With PBE, we obtain for rhombohedral lanthanum aluminum oxide a calculated energy band gap of 4.00 eV. Experimentally, it has a band gap of 5.6 eV (single crystal, optical measurement). Calculations on AlB3N4 [P-4m2] (-1.5% biaxial strain in the (110) plane) with LDA yield a calculated energy band gap of 3.07 eV. With rev-vdW-DF2, we obtain for Sn8C7Ge [P3m1] (+0.8% biaxial strain parallel to (0001)) a calculated energy band gap of 0.00 eV. With PBE, we obtain for Sr2CdInBi4 [I-4m2] a calculated energy band gap of 0.00 eV. Calculations on vanadium mononitride (VN) [P-6m2] (in the unit cell of TaN) with PBEsol yield a calculated energy band gap of 0.00 eV. Experiment gives unstrained VN (NaCl type, Fm-3m) a band gap of 0 eV (a metal, no gap). With vdW-DF-C09, we obtain for B20 ruthenium monosilicide a calculated energy band gap of 0.23 eV. In the lab, RuSi (P213) shows a band gap of 0.31 eV (activated resistivity). Calculations on ZrVN2 [P-3m1] (-4.5% biaxial strain parallel to (0001)) with PBEsol yield a calculated energy band gap of 0.00 eV. Calculations on ThRu2Ge2 [I4/mmm] with r2SCAN+SOC yield a calculated energy band gap of 0.00 eV. Calculations on Sn5SeTe4 [I4/mmm] with HSE06 (remark: doubtful: the step to a band edge, which was taken from another method's bands, may not hold here) yield a calculated energy band gap of 0.00 eV. With PBEsol, we obtain for ScGa2AlO6 [R3] a calculated energy band gap of 3.96 eV. With PBEsol+D3(BJ), we obtain for antimony selenobromide (SbSeBr) [Pnma] (in the unit cell of SbSBr) a calculated energy band gap of 0.99 eV. Experiment gives unstrained SbSeBr (Pnma) a band gap of 1.92 eV (single crystal, photoconductivity spectrum). With PBE0, we obtain for ZrPtSe4 [P2/m] (at 6 GPa) a calculated energy band gap of 0.00 eV. With r2SCANh, we obtain for ScAlN2 [P4/mmm] (+2% biaxial strain in the (110) plane, other dimensions held) a calculated energy band gap of 1.89 eV. With HSE06@PBE, we obtain for BiSbSe3 [Pnma] (uniaxial strain ∥ [010]: -3%, transverse dimensions constant) a calculated energy band gap of 1.07 eV. With MS2, we obtain for YLuSi2O7 [C2] a calculated energy band gap of 5.09 eV. Calculations on NaBiSn2O6 [P4mm] with PBE yield a calculated energy band gap of 1.40 eV. Calculations on Cs2PNO6 [Pm] with r²SCAN yield a calculated energy band gap of 3.63 eV. Calculations on SrAu2S4 [I4_1/a] with HSE06@PBE yield a calculated energy band gap of 1.71 eV. With HSE06@PBE, we obtain for CdZn3S2Se2 [P3m1] (-1.2% biaxial strain in the (0001) plane) a calculated energy band gap of 1.53 eV. Calculations on CuTlSe2 [I-42d] (-0.75% biaxial strain parallel to (110)) with LDA yield a calculated energy band gap of 0.00 eV. With HSE06, we obtain for lanthanum yttrium oxide (LaYO3) [P3m1] (under 2.5 GPa) a calculated energy band gap of 5.52 eV. Calculations on Cs2PbSnBr6 [Fm-3m] with HSE06@PBE yield a calculated energy band gap of 1.50 eV. With HSE06@PBE, we obtain for InAlO3 [R3m] (uniaxial strain ∥ [0001]: +1.6%, transverse dimensions constant) a calculated energy band gap of 3.53 eV. With mBJ, we obtain for CaAgAs [P6_3/mmc] (uniaxially strained by +3% along [11-20]) (remark: doubtful: the gap is so narrow that the bands may be crossed or inverted) a calculated energy band gap of 0.14 eV.